[DFT-PBEsol] Cr5Mn (Cmmm): mean atomic volume = 11 Å³/atom
[BEEF-vdW] SrAgZnGa (R3m): density of states within about 0.2 eV of the Fermi energy = 0.498 states/eV per atom, mean magnitude of the group velocity on the Fermi surface = 5.539 10⁵ m/s
[PET-OMAD-S (machine-learned potential)] Y2AgSn (Fm-3m): bulk modulus B_0 = 67 GPa
[r2SCAN+D3(BJ)-ATM] Li2AcBSe4 (I-42m): m_e* = 0.40 m0
[SCAN0] Sc2InAl3N6 (P-3m1), +0.8% biaxial strain in the (0001) plane: calculated energy band gap = 3.4 eV
[DFT-PBEsol] Sr2GeTe5 (Cm): density of states within about 0.4 eV of the Fermi energy = 0.214 states/eV per atom, highest Gamma-point phonon wavenumber of the calculated cell = 186.0 cm^-1
[DFT-r2SCAN] BaCa2As2 (P-3m1): G_VRH = 22.72 GPa, E_VRH = 57.03 GPa, second-order elastic constant C11 = 69.13 GPa, second-order elastic constant C12 = 30.18 GPa, second-order elastic constant C13 = 25.16 GPa
[AM05+SOC] CeCuGe (P63/mmc), +1.6% biaxial strain in the (0001) plane, other dimensions held: density of states within about 0.2 eV of the Fermi energy = 3.075 states/eV per atom, largest local magnetic moment (spin contribution) = 0.656 μB, maximum absolute local orbital moment = 0.497 μB [experimental value: unstrained CeCuGe (P63/mmc): ordered moment 1.11 μB (for Ce, 1.5 K, neutron powder diffraction)]
[DFT-r2SCAN] Fe2Al (I4/mcm): mean atomic volume = 13 Å³/atom
[DFT-PBEsol] CaMgTe2 (R-3m): bulk modulus B_0 = 45 GPa
[PET-OMAD-S (machine-learned potential)] CaMg2BiAs (P3m1): mean atomic volume = 26 Å³/atom
[r2SCAN+D4] RbZn2BO3Cl2 (R32): formation enthalpy = -2.1 eV atom⁻¹
[r2SCAN+D3(BJ)+SOC] Ba3Sr3S2Se4 (C2): alloy formation enthalpy from the Immm parent compounds Ba3SSe2 and Sr3SSe2 = 17.07 meV per atom
[DFT-PBEsol] FeB (P-6m2), (11-20) plane strained biaxially by +2.25%: calculated energy band gap = 0.0 eV [experimental value: unstrained FeB (Pnma): band gap 0 eV (a metal, no gap)]
[vdW-DF-cx] CaCd2Sb2 (P-3m1), at 4 GPa: mean atomic volume = 26 Å³/atom [experimental value: CaCd2Sb2 (P-3m1) at ambient pressure: volume 28.44 Å³/atom (diffraction)]
[DFT-HSE06] MnZn2CoSe4 (P-42m), -0.75% [001] uniaxial strain: mean atomic volume = 24 Å³/atom
[TPSS] Cd4SrO5 (I4/m): calculated smallest direct gap = 0.844 eV
[PET-OMat-S (machine-learned potential)] Sr2Ag (Pnnm), at 4 GPa: lowest optical-branch frequency at the BZ center (negative for an imaginary mode) = 29.00 cm^-1
[DFT-PBEsol] RuPd2NiGe2 (P-4m2): basal-plane ρλ = 9.803 10⁻¹⁶ Ω m², ρ × λ parallel to the c axis = 17.35 10⁻¹⁶ Ω m², Poisson's ratio from the Hill-averaged bulk and shear moduli = 0.392, polycrystalline P-wave velocity = 4.915 km/s, v_t (polycrystal) = 2.074 km/s, Debye temperature derived from elastic moduli = 288.9 K
[MACE-MPA-0+D3(BJ) (machine-learned potential)] LiIrS2 (R-3m): mean atomic volume = 16 Å³/atom
[DFT-r2SCAN] LuZr3 (P-6m2): mean atomic volume = 25 Å³/atom
[PET-OMAD-S (machine-learned potential)] ramsdellite TiO2 (Pnma), +1.2% biaxial strain in the (100) plane: elastic strain energy = 2.161 meV per atom, mean in-plane stress σ_∥ (positive = tensile) = 2.508 GPa
[DFT-PBEsol] Ti2RuAl (Immm) (remark: without LO-TO splitting): highest Γ-point phonon frequency = 327 cm^-1
[DFT-r2SCAN] ordered CuGe2Sb2.5As0.5 (Cm): density of states within about 0.4 eV of the Fermi energy = 0.138 states/eV per atom